Calculated properties

Within PBE+D3(BJ), TaW₃S₂Se₆ (space group Pm) (-1.5% strain applied along the [001] axis) is found to have a longest distance from S to its first shell of neighbours of 2.424 Å and a mean transverse strain of 0.067 %.
Within LAK, Sr2CrMoO6 (space group Fm-3m) (remark: doubtful) is found to have a net moment of 0.20 μB/atom.
ScB₂N₃ (space group P3m1) was studied in rev-vdW-DF2, where its density equals 3.251 g/cm³, its mean distance to the nearest neighbour equals 1.686 Å, its lattice constant a equals 2.682 Å, its lattice constant c equals 17.80 Å and its mean distance from the Sc site to its first shell of neighbours equals 2.093 Å.
Within r2SCAN meta-GGA, an atomically thin sheet of Sn₂NBr is found to have a hole mass (harmonic mean over directions) of 0.684 m_e.
Within r2SCAN meta-GGA, BaMn3Co4O12 (space group Im-3) is found to have a net moment of 0.95 μB/atom.
Within DFT (PBE), proustite silver thioarsenite ((0001) in-plane biaxial strain of -2.4%) is found to have a computed band gap of 1.01 eV. In experiments on unstrained Ag3AsS3 (R3c), the band gap is 2.0 eV (approximate).
platinum diantimonide (space group P3̄m1) was studied in DFT-LDA, where its energy of formation equals -0.34 eV/atom. Measurements on PtSb2 (Pa-3) find a formation enthalpy of -161 kJ/mol (at 298 K, by direct synthesis calorimetry).
Within DFT (PBE), InGaN2 (space group R3m) (-3.6% biaxial strain in the (0001) plane, other dimensions held) (remark: doubtful: the gap is so narrow that the bands may be inverted) is found to have a mean electron mass of 0.04 m_e.
An atomically thin sheet of Nb₂W₂MoS₁₀ was studied in DFT (PBEsol), where its energy of formation equals -1.00 eV/atom.
GaAlPSb (space group R3m) ((0001) in-plane biaxial strain of +1%) was studied in B3LYP, where its computed smallest direct gap equals 1.319 eV.
MnFeNi (space group Imm2) (-2.4% biaxial strain in the (001) plane) was studied in vdW-DF-cx (remark: doubtful: the average over energy may be far from the value at the Fermi level itself, and can even change the other way), where its density of states within about 0.2 eV of the Fermi level equals 1.422 states/eV per atom.
Within HSE06 hybrid DFT, Cs₂CdPbBr₆ (space group Fm3̄m) ((001) in-plane biaxial strain of +2%) is found to have a computed band gap of 2.58 eV.
Within DFT (PBEsol), NaYBi₆ (space group P4/mmm) is found to have a lattice constant a of 4.826 Å, a lattice constant c of 9.978 Å, a density of 9.759 g/cm³, a mean distance to the nearest neighbour of 3.412 Å, a shortest distance from Y to its first shell of neighbours of 3.412 Å and a longest distance from Y to its first shell of neighbours of 3.459 Å.
Within PBE+U, Eu2ZnGe3 (space group P-3m1) is found to have a largest spin moment on one atom of 6.740 μB.
Within DFT (PBE), CsAgO (space group I4/mmm) ((001) in-plane biaxial strain of +1%) is found to have an energy relative to the unstrained cell of 0.673 meV/atom and a mean in-plane stress, positive in tension of 0.375 GPa.
Within DFT (PBEsol), anti-CdI2-type dititanium oxide ((0001) in-plane biaxial strain of +1.5%) is found to have a density of states within about 0.2 eV of the Fermi level of 0.365 states/eV per atom, an energy relative to the unstrained cell of 5.699 meV/atom and a mean in-plane stress, positive in tension of 5.104 GPa.
Ga₂B₂N₃As (space group Pmm2) was studied in optB88-vdW, where its hole mass (harmonic mean over directions) equals 1.523 m_e.
Fe₇Ni (space group C2/m) (+1.6% strain applied along the [100] axis) was studied in LDA (VWN), where its density of states within about 0.2 eV of the Fermi level equals 1.017 states/eV per atom, its spin polarisation near the Fermi level equals -1.36 % and its largest spin moment on one atom equals 2.446 μB.
zinc(II) oxide (space group R3̄m) (constrained to the NiO lattice) was studied in PBEsol+U, where its highest zone-centre vibration of the computed cell equals 555.1 cm⁻¹.
Within MACE-MPA-0 (machine-learned potential), InGaP₂ (space group P4̄m2) (constrained to the InGaAs₂ lattice) is found to have a bulk modulus of 40 GPa.
NaAg₄Sb₂ (space group R3̄m) was studied in vdW-DF-C09 (remark: doubtful: it includes the strain energy of another functional's geometry), where its energy of formation equals -0.04 eV/atom.
Within HSE06@PBE, bismuth oxyselenide (space group I4/mmm) (under 4.5 GPa) is found to have a computed smallest direct gap of 2.199 eV.
Sc₂AgTiN₄ (space group P6̄m2) was studied in DFT (PBEsol), where its volume equals 12.7 Å³/atom.
Within rigid-ion Morse (force field), Li8SiGeO8 (space group Amm2) (-1.6% uniaxial strain along [010]) is found to have an energy relative to the unstrained cell of 0.905 meV/atom and a uniaxial stress, positive in tension of -1.886 GPa.
AuIn (space group P4/mmm) was studied in rSCAN, where its density of states within about 0.2 eV of the Fermi level equals 0.394 states/eV per atom.
Within PET-OMat-S (machine-learned potential), Co6Pd (space group C2/m) (+2.4% biaxial strain in the (001) plane) is found to have a volume of 11.8 Å³/atom.
Within rev-vdW-DF2, Ba3SnI8 (space group P3m1) is found to have a computed band gap of 1.58 eV.
Within DFT (PBE), InGaAl₃N₅ (space group R3m) ((0001) in-plane biaxial strain of -1%) is found to have a lattice constant a of 3.184 Å, a lattice constant c of 39.94 Å, a density of 4.765 g/cm³, a mean distance to the nearest neighbour of 1.924 Å, a shortest distance from N to its first shell of neighbours of 1.869 Å and a longest distance from N to its first shell of neighbours of 2.083 Å.
Within DFT (PBEsol), TaCoAl₁₀ (space group R3̄) ((0001) in-plane biaxial strain of -0.8%) is found to have a lattice constant a of 4.870 Å, a lattice constant c of 26.25 Å, a density of 4.709 g/cm³, a mean distance to the nearest neighbour of 2.676 Å, a shortest distance from Ta to its first shell of neighbours of 2.769 Å and a longest distance from Ta to its first shell of neighbours of 2.812 Å.
thortveitite-type calcium pyroarsenate was studied in PBE+D3(BJ), where its mean electron mass equals 0.55 m_e.
HgO (space group Imm2) was studied in DFT-LDA (remark: doubtful: it includes the strain energy of another functional's geometry), where its energy of formation equals -0.40 eV/atom. In the lab, HgO (red, Pnma) shows a formation enthalpy of -91 kJ/mol (298 K).
SnZrTi₂O₈ (space group Pmm2) was studied in PW91, where its volume equals 11.0 Å³/atom.